Calculated properties

Within vdW-DF-cx, MoSn3S2Se6 [P3m1] is found to have a calculated band gap of 0.00 eV.

Within TM, BaZrN2 [R-3m] (+1.6% biaxial strain in the (10-10) plane) (remark: doubtful: the average over energy may be far from the value at the Fermi level itself, and can even change the other way) is found to have a density of states within about 0.2 eV of the Fermi level of 0.167 states/eV per atom.

BiZnSbO [P4/nmm] was studied in mBEEF, where its density of states within about 0.2 eV of the Fermi level equals 0.196 states/eV per atom.

Cs2KRbMg2Cd2Sb4 [Fmm2] (+1.2% uniaxial strain along [100]) was studied in PBEsol (remark: doubtful: the gap is so narrow that the bands may be inverted), where its mean electron effective mass equals 0.14 electron masses.

C54 RuAl2 was studied in PBEsol+DMFT, where its largest lasting moment of a d shell in the paramagnet equals 0.000 μB and its largest instantaneous moment of a d shell equals 1.404 μB.

Within mBEEF, Fr3RbBrCl3 [Amm2] is found to have a median energy of the optical transitions of 11.33 eV.

Within r²SCAN, Ta2NbRe4 [C2/m] is found to have a bulk modulus of 300 GPa.

CoPt2Pd2 [I4/mmm] (at 5 GPa) was studied in EAM (force field), where its volume equals 13.7 Å³ per atom.

Within rSCAN, GeHfO3 [R3m] is found to have a hole mass (harmonic mean over directions) of 1.511 m_e.

Within PBEsol, RuCoCuAl [P4mm] (+4.5% shear strain between [001] and [110]) is found to have a net magnetic moment of 0.40 μB per atom.

PbSnMgSe3 [I4mm] was studied in HSE06, where its calculated band gap equals 0.77 eV.

Within r²SCAN+D3(BJ), MoP [P-6m2] is found to have a volume of 14.2 Å³ per atom. In experiments on MoP (P-6m2), the volume is 14.35 Å³/atom (diffraction).

Within LDA, SrB6 [Pm-3m] is found to have a volume of 10.1 Å³ per atom.

TiCuAgF8 [P3m1] (at 8 GPa) was studied in r²SCAN (remark: doubtful), where its density of states within about 0.4 eV of the Fermi level equals 0.115 states/eV per atom and its largest spin moment on one atom equals 0.826 μB.

Hf3MoS5Te3 [P3m1] was studied in optB88-vdW, where its formation energy equals -1.22 eV per atom.

C7H3F2As [P2_1/m] (at 2 GPa) was studied in rVV10, where its volume equals 11.5 Å³ per atom.

Within HSE06, PbMoF6 [P312] (+3% uniaxial strain along [0001]) is found to have a volume of 17.6 Å³ per atom.

MoPd5 [P-62m] was studied in HISS, where its volume equals 14.6 Å³ per atom.

Within PBEsol, CdZrF6 [Cmme] is found to have a reflectance at 589 nm of 6.813 %, a refractive index at 589 nm of 1.706, an extinction coefficient at 589 nm of 0.000 and a refractive index at 193 nm of 2.108.

Sr2CaCoS6 [P2_1/c] (no spin) was studied in HSE06, where its density of states within about 0.4 eV of the Fermi level equals 0.096 states/eV per atom.

Within PET-OMat-S (machine-learned potential), WFe2Ni5 [I4/mmm] is found to have a bulk modulus of 197 GPa.

CaZrSeO6 [P312] (+1.6% biaxial strain in the (11-20) plane, other dimensions held) was studied in PBEsol, where its calculated smallest direct gap equals 2.052 eV.

Within HSE06+D3(BJ), C7H8P2O2 [P-1] is found to have a calculated smallest direct gap of 1.803 eV.

In6N2P3As [P3m1] was studied in r²SCAN, where its shear modulus (Hill average) equals 32.23 GPa, its Young's modulus (Hill average) equals 84.82 GPa, its elastic constant C11 equals 117.3 GPa, its elastic constant C12 equals 56.94 GPa, its elastic constant C13 equals 47.87 GPa and its elastic constant C33 equals 152.9 GPa.